{"compound": "BN", "space_group": "P-6m2", "method": "DSH", "calculated widest gap near the Fermi level [eV]": 6.813, "calculated gap between filled and empty levels [eV]": 6.813, "measured": "optical gap = 6.04 eV (deep-UV cryogenic micro-photoluminescence of the exciton)"}
{"compound": "ordered Hf₀.₅Zr₀.₂₅Ti₀.₂₅PtS₄", "space_group": "C2/m, no. 12", "method": "LDA", "mean electron mass [electron masses]": 0.55}
{"compound": "PdSi₃P₂", "space_group": "P1, no. 1", "method": "WC", "remark": "doubtful: it includes the strain energy of another functional's geometry", "energy of formation [eV per atom]": -0.32}
{"compound": "Hf₅MnRh₄", "space_group": "P4/mmm, no. 123", "method": "MACE-MPA-0 (machine-learned potential)", "lowest optical phonon at the zone centre (negative if imaginary) [cm⁻¹]": 40.30}
{"compound": "Ti2WB2", "system": "(100) film, about 9 Å thick (on the ordered crystal's own axes)", "method": "r2SCAN", "density of states within about 0.2 eV of the Fermi level [states/eV per atom]": 0.543}
{"compound": "Ru5Si3", "space_group": "P63/mcm", "system": "neutral H interstitial, 32-atom cell", "method": "TM", "density of states within about 0.4 eV of the Fermi level [states/eV per atom]": 0.686}
{"compound": "(100) SrYSe₂F surface", "space_group": "P4/nmm, no. 129", "system": "film thickness 6.1 Å", "method": "HISS", "calculated band gap [eV]": 0.47}
{"compound": "(110) AuInSb surface", "space_group": "F4̄3m, no. 216", "system": "film thickness 11.8 Å", "method": "PBEsol", "density of states within about 0.2 eV of the Fermi level [states/eV per atom]": 0.522}
{"compound": "RbCl", "space_group": "R3m", "system": "S substituting for Cl (site 2 of 2), 12.5% S", "method": "HSE06", "calculated widest gap near the Fermi level [eV]": 2.688, "calculated gap between filled and empty levels [eV]": 2.002, "net spin moment of the cell [μB]": 1, "measured": "undoped RbCl (rocksalt, Fm-3m): band gap = 8.2 eV (80 K, direct, Γ15(3/2)-Γ1 interband threshold, optical absorption)"}
{"compound": "ordered SnPtS₀.₅Se₃.₅", "space_group": "Cm, no. 8", "system": "2D sheet, 2L", "method": "HSE03", "calculated band gap [eV]": 1.47}
{"compound": "BiRhBr6", "space_group": "C2", "system": "sheet, 1 layer", "method": "r2SCAN+D3(BJ)", "electron affinity [eV]": 4.81}
{"compound": "(110) VTaNbC₃ surface", "space_group": "I4mm, no. 107", "system": "film thickness 8.7 Å", "method": "LDA", "work function [eV]": 4.16}